Simulation summary

Task: estimate the PBE result for antifluorite Na2S.
Answer: volume per atom 23.7 Å³ per atom
In experiments on it, the volume is 23.39 Å³/atom (diffraction).

Task: estimate the PBEsol result for La2S3 (P-3m1) (remark: without LO-TO splitting).
Answer: highest optical phonon frequency at Γ 268 cm-1

Q: What does PBE give for InAl3N4 (P3m1)?
A: The volume per atom is 12.0 Å³ per atom.

Task: estimate the PBEsol result for B1 RbCl (at 1 GPa) (remark: without LO-TO splitting).
Answer: highest optical phonon frequency at Γ 129 cm-1
Experimentally, RbCl (Fm-3m) has a highest zone-centre phonon of 118 cm⁻¹ (film, far-infrared transmission).